Computed values

hexagonal PbSrHf₂O₆ in P6̄m2, constrained to the PbSrPt₂O₆ lattice by GGA-PBEsol → computed bandgap energy 2.39 eV
monoclinic Ge₇Se₆Te in C2/m by DFT-LDA → mean atomic volume 21.6 Å³ per atom
NbCoCu in Imma, -2.4% uniaxial strain along [001] by r²SCAN → magnetic moment 0.74 μ_B/atom
Sr3Bi2O8 in R-3m by r²SCAN (remark: without LO-TO splitting) → top zone-centre optical mode 732 cm-1
face-centered cubic Ir by DFT-LDA → density of electronic states g(E) within roughly 0.2 eV on either side of the Fermi level 0.938 states/eV per atom, mean magnitude of the group velocity on the Fermi surface 7.786 10⁵ m/s
orthorhombic Ag₃CuIn₄ in Pmm2, biaxially strained by +1.5% in the (001) plane by r²SCAN → length of lattice vector a 3.189 angstrom, b-axis lattice constant 8.904 angstrom, lattice parameter c 5.744 angstrom, density ρ 8.617 g/cc, average nearest-neighbor distance ⟨dNN⟩ 2.834 angstrom, shortest bond length from In to its first coordination sphere 2.772 angstrom
VNbO4 in Cmmm, -3% uniaxial strain along [100], other dimensions held by CHGNet 0.3.0 (machine-learned potential) → E(ε) − E(0) 12.34 meV per atom, uniaxial stress (+ tensile, − compressive) -12.55 GPa
H4MgZnO4 in C2/m by PBE+D3(BJ) → computed minimum direct band gap 3.364 eV
orthorhombic IrCo₃ in Cmmm by GGA-PBE → density of electronic states g(E) within roughly 0.2 eV on either side of the Fermi level 1.347 states/eV per atom, mean magnitude of the group velocity on the Fermi surface 2.952 10⁵ m/s, spin polarisation in the vicinity of the Fermi level -46.80 %, largest on-site spin moment 1.852 Bohr magnetons
tetragonal In₂GaAs₃ in I4̄m2 by DFT-LDA (remark: doubtful) → Voigt–Reuss–Hill shear modulus 30.86 GPa, VRH-averaged elastic modulus E 79.71 GPa, elastic constant C11 108.6 GPa, elastic constant C12 32.28 GPa, elastic constant C13 49.49 GPa, elastic constant C33 93.32 GPa
cubic WP in Fm3̄m, under 10 GPa pressure by GGA-PBE → density ρ 12.18 g/cc, average nearest-neighbor distance ⟨dNN⟩ 2.447 angstrom, shortest W–X distance (X any atom) 2.447 angstrom; vs measured: WP (MnP type, Pnma) at ambient pressure: density 12.06 g/cm³ (direct density measurement)
monoclinic TaNbO₅ in Pm, -2% uniaxial strain parallel to [001] by r²SCAN → computed bandgap energy 2.57 eV
tetragonal YScGaN₃ in I4mm by GGA-PBEsol (remark: doubtful) → hole effective mass (harmonic mean over directions) 0.398 m_e
ZrO2 in P42/nmc by PW91 (remark: without LO-TO splitting) → top zone-centre optical mode 623 cm-1; vs measured: highest zone-centre phonon 648 cm⁻¹ (tetragonal, powder, Raman spectroscopy)
WPb2 in P6222, at 1 GPa by PET-OMAD-S (machine-learned potential) → mean atomic volume 21.5 Å³ per atom
Li2MgIn in Fm-3m by r²SCAN → density of electronic states g(E) within roughly 0.2 eV on either side of the Fermi level 0.279 states/eV per atom, mean magnitude of the group velocity on the Fermi surface 10.61 10⁵ m/s